| compound | space group | system | experimental value | method | remark | result |
|---|---|---|---|---|---|---|
| rhombohedral BaRh2Sn | #166 | - | - | LDA+SOC | - | energy of formation -0.4 eV/atom |
| NiPd2CuSn4 | C2/m | +2.4% uniaxial strain along [001] | - | r²SCAN | - | longest distance from Pd to its first shell of neighbours 2.761 Å; mean transverse strain -0.944 % |
| trigonal Mg5ZnSTe5 | #156 | - | - | r2SCANh | - | calculated smallest direct gap 2.586 eV |
| rhombohedral Sr8AgN4 | #166 | - | - | LDA | - | density of states within about 0.4 eV of the Fermi level 0.271 states/eV per atom |
| tetragonal Sc2AgGa2 | #127 | - | - | HISS | - | density of states within about 0.2 eV of the Fermi level 0.458 states/eV per atom; shear modulus (Hill average) 62.01 GPa; Young's modulus (Hill average) 150.9 GPa; elastic constant C11 163.4 GPa; elastic constant C12 40.88 GPa; elastic constant C13 63.31 GPa |
| cubic CSe2 | #205 | - | - | G0W0+BSE | - | binding energy of the lowest direct exciton 1.768 eV; energy of the lowest bright exciton 2.871 eV; refractive index at 589 nm with excitons 2.075 |
| Al4TeSe2S | P3m1 | - | - | rev-vdW-DF2 | - | mean electron mass 0.47 m_e |
| cubic CrMn2Co | #225 | - | - | r²SCAN | doubtful: the run may have ended in a false, metastable or unconverged electronic or spin state | lattice constant a 5.950 Å; density 6.964 g/cm³; mean distance to the nearest neighbour 2.576 Å |
| tetragonal Ru2CuNiAl4 | #99 | - | - | mBEEF | - | energy of formation -0.7 eV/atom |
| tetragonal Nb2Mn | #139 | - | - | HSEsol+SOC | - | density of states within about 0.2 eV of the Fermi level 0.360 states/eV per atom; mean Fermi velocity 6.921 10⁵ m/s |
| MgAlNO | Pmc21 | - | - | r²SCAN | - | energy of formation -2.2 eV/atom |
| rhombohedral FeCo2Ni2 | #160 | +1.5% (0001) biaxial strain, out-of-plane dimension fixed | - | r²SCAN | - | net moment 1.6 μB/atom |
| tetragonal Y2Pd2In | #127 | in the unit cell of Np2Pd2In | - | LDA | - | density of states within about 0.2 eV of the Fermi level 0.648 states/eV per atom |
| rhombohedral LaFeO3 | - | under uniaxial strain of -2% in the [11-20] direction | - | PBEsol+DMFT | - | largest lasting moment of a d shell in the paramagnet 4.630 μB; largest instantaneous moment of a d shell 4.663 μB |
| rhombohedral double perovskite Ba2BiTaO6 | - | - | Ba2BiTaO6 (R-3): band gap = 3.2 eV (film, 40 nm, optical absorption) | HSE06@PBE | - | calculated band gap 3.7 eV |
| orthorhombic Sn3Ge4Si3 | #44 | - | - | SevenNet-0 (machine-learned potential) | - | volume 26 Å³/atom |
| MoWZr2S8 | P3m1 | - | - | PBEsol+DMFT | - | calculated band gap 0.0 eV |
| orthorhombic Cu5Al7 | #38 | - | - | PBEsol | - | volume 14 Å³/atom |
| rock-salt YN | - | -1% biaxial strain parallel to (111) | unstrained YN (Fm-3m): smallest direct gap = 1.45 eV (powder, optical absorption edge) | evGW0@r2SCAN | - | calculated smallest direct gap 1.274 eV |
| tetragonal Ba2In7Sn | #115 | - | - | LDA | - | calculated band gap 0.0 eV |
| monoclinic TiTaSnS6 | #8 | - | - | rev-vdW-DF2 | - | calculated band gap 0.0 eV |
| LuNi3Si2 | P6/mmm | - | - | PBEsol | - | volume 13 Å³/atom |
| Ti3Co3NiPtAl2 | Cm | - | - | PBEsol | - | volume 13 Å³/atom |
| orthorhombic CoNi6AgAl8 | #65 | - | - | PET-OMat-S (machine-learned potential) | without LO-TO splitting | top optical phonon 364 cm-1 |